Computed values

compound & space group & measured & method & result \\
\hline
Ge3Pd9Sr & #12 & - & DFT (r2SCAN) & average net Bader charge per Sr atom 1.41 e; average net Bader charge per Pd atom -0.28 e; average net Bader charge per Ge atom 0.36 e \\
Br6CsIn2Rb3 & #12 & - & r2SCAN+rVV10 & unsigned quadrupole coupling constant (QCC) of In 11.2 MHz; position of the highest-frequency peak in the indium NQR spectrum 1.82 MHz \\
C9H7FeO4 & P-1 & - & r2SCAN+rVV10 & Vzz(Fe) 8.92 ×10²¹ V/m²; EFG asymmetry parameter η at the Fe site 0.93 \\
AgCl3CsNa & #11 & - & r2SCAN+rVV10 & energy offset between the first and second valence bands 0.04 eV \\
Cl8Cs6Ra & #225 & - & r2SCAN+rVV10 shifted to the HSE06 gap & refractive index extrapolated to infinite wavelength 1.55; high-frequency relative permittivity 2.40; optical constant n at 589 nm 1.57; νd 48; threshold energy for direct absorption of 1 per micrometer 6.34 eV; computed absorption edge offset above Eg 0.12 eV \\
Ag4Zn2Zr3 & #66 & - & DFT (r2SCAN) & ωp 3.82 eV; RMS Fermi velocity 5.51 ×10⁵ m/s; figure of merit ρ0λ 21.0 ×10⁻¹⁶ Ω m²; minimum plasma frequency 2.20 eV; ħω_p (max) 5.83 eV; product of resistivity and electron mean free path along the most favourable axis 9.98 ×10⁻¹⁶ Ω m² \\
BiCLa2Y & #123 & - & r2SCAN+rVV10 & Fermi-level DOS projected onto La 5d orbitals (per eV per La atom) 0.81; Fermi-level DOS projected onto La 4f orbitals (per eV per La atom) 0.12; Fermi-level DOS projected onto Y 4d orbitals (per eV per Y atom) 0.86; Fermi-level DOS projected onto C 2p orbitals (per eV per C atom) 0.18; Fermi-level DOS projected onto Bi 6s orbitals (per eV per Bi atom) 0.024; Fermi-level DOS projected onto Bi 6p orbitals (per eV per Bi atom) 0.093 \\
Cu8Ge & #139 & - & DFT (r2SCAN) & reflectivity at 450 nm 55 %; reflectivity at 550 nm 66 %; reflectivity at 633 nm 80 %; reflectivity at 650 nm 82 % \\
Cu3GaLa2 & #44 & - & DFT (r2SCAN) & CIELAB lightness L* 80; CIELAB a* (+ red, − green) 0.00; yellowness (b*) 7; colour coordinate C* (CIELAB) 7 \\
Ta2RhAu & Pmmm & - & DFT (r2SCAN) & average QTAIM atomic volume of Ta 14.2 Å³; average QTAIM atomic volume of Rh 17.4 Å³; average QTAIM atomic volume of Au 19.5 Å³ \\
CuFeSe2 (copper iron diselenide) & #111 & - & DFT (r2SCAN) & average on-site plus induced spin moment μs per Fe 4.14 Bohr magnetons \\
Ti4Ni3Ga & R-3m & - & DFT (r2SCAN) & log-log slope of magnetic moment versus volume 1.64; bulk modulus (K) 154 GPa \\
Mg2Ag3 & I4/mmm & - & DFT (r2SCAN) & G 22.6 GPa; tensile modulus 61.7 GPa; Poisson coefficient 0.36; theoretical density 6.94 g/cm^3; bulk modulus (K) 76.1 GPa; universal anisotropy index (5G_V/GR + KV/KR − 6) 13 \\
CuFeLiO4 & #74 & - & r2SCAN+U shifted to the HSE06 gap & refractive index extrapolated to infinite wavelength 2.45; high-frequency relative permittivity 5.99; optical constant n at 589 nm 2.71; birefringence in the long-wavelength limit 0.692; double refraction for 589 nm light 0.819; threshold energy for direct absorption of 1 per micrometer 2.50 eV \\
Ag5Cl12In & #2 & - & r2SCAN+rVV10 & average net Bader charge per Ag atom 0.80 e; average net Bader charge per In atom 1.73 e; average net Bader charge per Cl atom -0.48 e \\
In3ZnZr2 & #65 & - & DFT (r2SCAN) & average QTAIM atomic volume of Zr 17.4 Å³; average QTAIM atomic volume of Zn 18.7 Å³; average QTAIM atomic volume of In 23.8 Å³ \\
Ca2CuGaIr & #44 & - & DFT (r2SCAN) & ratio of absorption cross-section to particle volume for a small sphere suspended in water at wavelengths of 400 to 700 nm 21 μm²/μm³; ratio of absorption cross-section to particle volume for a small sphere suspended in water at wavelengths of 700 to 1350 nm 7.8 μm²/μm³ \\
HgGa4As4S & R3m & - & DFT (r2SCAN) & rate of change of the band gap with pressure 87.6 meV/GPa; computed band gap volume deformation potential -6.07 eV; computed dE_g^dir/d ln V -6.07 eV; bulk modulus (K) 69.3 GPa \\
SrIBr & C2/m & SrIBr (Pnma): optical gap 5.7 eV (78 K) & hybrid DFT (HSE06) & computed direct gap Eg^dir 5.08 eV; computed Eg (with SOC) 4.85 eV; computed lowest direct energy gap with spin–orbit effects 4.85 eV \\
C16H14CdN6 & P21/c & - & r2SCAN+rVV10 shifted to the HSE06 gap & principal index of refraction at λ = 589 nm with vibration direction 22° from c 1.78; refractive index along the b axis at 589 nm 1.89; index of refraction at 21° to the a-axis for a wavelength of 589 nm 1.93 \\
Bi4ClI3O4 & #38 & - & r2SCAN+rVV10 & average net Bader charge per Bi atom 1.82 e; average net Bader charge per O atom -1.24 e; average net Bader charge per I atom -0.53 e; average net Bader charge per Cl atom -0.71 e \\
AlNi2Tb2 & #71 & - & DFT (r2SCAN) & formation enthalpy -0.54 eV atom⁻¹ \\
Ca2Pt2Zn & #15 & - & DFT (r2SCAN) & optical dielectric constant (real part, 633 nm) -0.05; Im(ε) at 633 nm 13 \\
Ga6Mg2Sn & #44 & - & DFT (r2SCAN) & reflectivity at 450 nm 73 %; reflectivity at 550 nm 74 %; reflectivity at 633 nm 75 %; reflectivity at 650 nm 75 % \\